Calculated properties

When NbGe2 [I4/mmm] is calculated with optB88-vdW, the DOS within ~0.2 eV of EF is 0.344 states/eV per atom, the average band velocity magnitude at EF is 6.543 10⁵ m/s, the Hill shear modulus is 98.74 GPa, the aggregate Young's modulus Y (VRH) is 233.6 GPa, the second-order elastic constant C11 is 200.1 GPa and the second-order elastic constant C12 is 101.3 GPa.
When fluorite-type In2Au ((110) plane strained biaxially by +1%) is calculated with r²SCAN, the DOS within ~0.2 eV of EF is 0.335 states/eV per atom, the average band velocity magnitude at EF is 12.01 10⁵ m/s, the strain energy per atom is 0.864 meV atom⁻¹ and the average of the two in-plane principal stresses (tension taken as positive) is 0.824 GPa.
When Pb2SiC [P3m1] is calculated with PBEsol, the DOS within ~0.2 eV of EF is 0.442 states/eV per atom.
When Sc2HfCdC [P4/mmm] (on the lattice of Sc2HfInC) is calculated with OFR2, the DOS within ~0.2 eV of EF is 0.541 states/eV per atom.
We ran r²SCAN+rVV10 on CuAgZr4 [Cmmm] and found that its DOS within ~0.2 eV of EF is 0.593 states/eV per atom.
When Hf2RuCu [Fm-3m] is calculated with HSE06, the DOS within ~0.2 eV of EF is 0.485 states/eV per atom, the average band velocity magnitude at EF is 4.271 10⁵ m/s, the Hill shear modulus is 57.36 GPa, the aggregate Young's modulus Y (VRH) is 154.5 GPa, the second-order elastic constant C11 is 220.1 GPa and the second-order elastic constant C12 is 142.5 GPa.
We ran LAK on Pd2PtTi [Cmcm] and found that its DOS within ~0.2 eV of EF is 0.320 states/eV per atom.
When WTiP [Pmmn] is calculated with r²SCAN, the DOS within ~0.2 eV of EF is 0.582 states/eV per atom.
When Mg2YAu2 [I4/mmm] is calculated with HSE06, the DOS within ~0.2 eV of EF is 0.420 states/eV per atom.
We ran r²SCAN on VZrC [C2/m] and found that its DOS within ~0.2 eV of EF is 0.645 states/eV per atom, its polarization-averaged intraband plasma energy is 3.227 eV and its product of resistivity and electron mean free path, averaged over directions is 15.17 10⁻¹⁶ Ω m².
We ran PBEsol on PtBi2 [Fm-3m] and found that its DOS within ~0.2 eV of EF is 0.357 states/eV per atom, its Hill shear modulus is 28.37 GPa, its aggregate Young's modulus Y (VRH) is 77.58 GPa, its second-order elastic constant C11 is 158.9 GPa, its second-order elastic constant C12 is 66.86 GPa and its second-order elastic constant C44 is 20.30 GPa.
We ran HISS on Nb3Mo3AgAl [Pmm2] and found that its DOS within ~0.2 eV of EF is 0.808 states/eV per atom.
When VMgN2 [R-3m] is calculated with TM, the DOS within ~0.2 eV of EF is 0.598 states/eV per atom and the average band velocity magnitude at EF is 2.888 10⁵ m/s.
When ZnIr3 [Cmmm] is calculated with r²SCAN, the DOS within ~0.2 eV of EF is 0.802 states/eV per atom, the average band velocity magnitude at EF is 4.835 10⁵ m/s, the polarization-averaged intraband plasma energy is 7.264 eV and the product of resistivity and electron mean free path, averaged over directions is 6.120 10⁻¹⁶ Ω m².
In experiments on Co4N (Pm-3m), the ordered moment is 1.43 μB (film, for Co, 300 K, XMCD). We ran r²SCAN+rVV10 on Co4N [Pm-3m] ((001) plane strained biaxially by +2.4%) and found that its DOS within ~0.2 eV of EF is 0.929 states/eV per atom, its spin polarization near the Fermi level is -78.70 %, its largest local spin magnetic moment μ_spin is 2.115 Bohr magnetons, its strain energy per atom is 16.10 meV atom⁻¹ and its average of the two in-plane principal stresses (tension taken as positive) is 10.18 GPa.
We ran BLYP on BaLa [P-6m2] and found that its DOS within ~0.2 eV of EF is 1.956 states/eV per atom, its polarization-averaged intraband plasma energy is 2.980 eV, its Drude plasma frequency for light polarized in the basal plane is 2.986 eV, its free-carrier plasma energy in the c direction is 2.967 eV, its product of resistivity and electron mean free path, averaged over directions is 15.90 10⁻¹⁶ Ω m² and its in-plane ρ0 × λ (⊥ c) is 16.78 10⁻¹⁶ Ω m².